First-principles data

| Compound | Space group | Method | Result | experimental value |
|---|---|---|---|---|
| Rb2PbCdF6 | P4/mmm | PBEsol | crystallographic density Dx 5.137 g/cm³; average distance from each atom to its closest neighbor 2.420 Å; unit-cell parameter a 4.628 Å; cell length c 9.125 Å; mean radius of the first coordination shell around the fluorine site 2.278 Å | - |
| corundum-type indium oxide | No. 167 | PBEsol | crystallographic density Dx 7.253 g/cm³; average distance from each atom to its closest neighbor 2.129 Å; unit-cell parameter a 5.507 Å; cell length c 14.52 Å; ⟨dNN⟩ (In site, 6-fold coordination) 2.192 Å | density = 7.31 g/cm³ (rhombohedral), a = 5.487, c = 14.51 Å (diffraction) |